First-principles data

Compound	Space group	Case	Method	Remark	Result	lab value
ε-FeSi	-	-3% biaxial strain parallel to (110)	HSEsol	-	calculated direct band gap 1.397 eV	unstrained FeSi (cubic FeSi (B20), P213): smallest direct gap = 0.07 eV (single crystal, 7 K, spectroscopic ellipsometry)
Al4B2N4AsP	Cm	on the lattice of Ga4B2N4AsP	LDA	-	harmonic average of the effective mass of holes over crystal directions 0.437 m₀	-
NbMo	C2/m	-	optPBE-vdW	-	heat of formation -0.11 eV atom⁻¹	-
CsAs4N3O6	P6/mmm, hexagonal	-	SOGGA	-	average electron effective mass 0.43 m₀	-
BiCuO2	P6_3/mmc, hexagonal	-	GGA-PBEsol	-	lowest optical phonon frequency at Γ (imaginary shown as negative) 19.73 1/cm; strong-absorption onset (α = 10 μm⁻¹) 2.044 eV; reflectance R at λ = 589 nm 30.05 %; optical constant n at 589 nm 3.312; k at 589 nm 0.588; optical constant n at 193 nm 1.373	-
C4H10	P2_1/c, monoclinic	-2.4% biaxial strain parallel to (001)	HSE06+D3	-	calculated direct band gap 8.537 eV	-
PdPt3Fe4	C2/m, monoclinic	-	HSE	-	calculated energy gap 0.00 eV	-
Co4TaSc3	P4/mmm, tetragonal	+1% biaxial strain parallel to (001)	GGA-PBEsol	-	calculated energy gap 0.00 eV	-
Pb3SSe2	C2/m	Immm order	PET-OMAD-S (machine-learned potential)	-	atomic volume 27.5 Å^3/atom	-
Ta2MoGe2Si4	C2	at 3 GPa	GGA-PBEsol	-	near-Fermi-level density of states (DOS, window half-width ≈ 0.2 eV) 0.324 states/eV per atom	-
LaFeSi3	I4mm	-4.5% uniaxial strain along [110], other dimensions held	r²SCAN	-	near-Fermi-level density of states (DOS, window half-width ≈ 0.2 eV) 0.425 states/eV per atom; stress along the uniaxial loading direction (positive for tension) -11.16 GPa	-
Pb3NiSr	I4mm, tetragonal	-	GGA-PBEsol	-	atomic volume 26.6 Å^3/atom	-
Pb5Au2	R-3m, rhombohedral	at 1 GPa	r2SCAN-L	-	calculated energy gap 0.00 eV	-
ZnHg5STe5	P3m1, trigonal	-	GGA-PBEsol	-	B0 44 GPa	-
GaCuPd2	P4/mmm, tetragonal	-1.6% biaxial strain parallel to (001)	r²SCAN	-	lattice parameter along the a axis 3.920 Å; unit-cell edge length c 3.543 Å; ρ_calc 10.56 g/cc; ⟨dNN⟩ 2.642 Å; d_min(Pd–first shell) 2.642 Å; maximum distance from Pd to its first-shell neighbors 2.772 Å	-
BaPbPCl	Pmm2	-	r2SCAN+rVV10	-	heat of formation -1.21 eV atom⁻¹	-
RhCs3F6	Fm-3m, cubic	-	r²SCAN	-	total energy with respect to the C2/m structure 5.44 meV/atom	-
SrCo3B	Imma	-	r²SCAN	-	longitudinal sound velocity vl (polycrystalline) 4.637 km/s; transverse acoustic velocity vT in polycrystalline form 2.168 km/s; Debye temperature from elastic constants 295.0 K	-
Ta3CrAl2C2	P3m1	-	vdW-DF2	doubtful: it includes the strain energy of another functional's geometry	heat of formation -0.34 eV atom⁻¹	-
SnLaSbO6	P-31c, trigonal	-	LAK	doubtful: it includes the strain energy of another functional's geometry	configurational energy (P312 ordering taken as zero) -0.127 meV/atom	-
BiCs3O4	Imm2, orthorhombic	-	BEEF-vdW	-	average electron effective mass 0.63 m₀	-
IrCdF6	R-3, rhombohedral	-	HSE	-	heat of formation -1.90 eV atom⁻¹	-
AuNaO2	Cmcm, orthorhombic	uniaxial strain ∥ [010]: +3%	LDA	-	calculated direct band gap 1.466 eV	-
LaMnSbO6	P312	+1% biaxial strain in the (0001) plane	PET-OMat-S (machine-learned potential)	-	atomic volume 13.7 Å^3/atom	-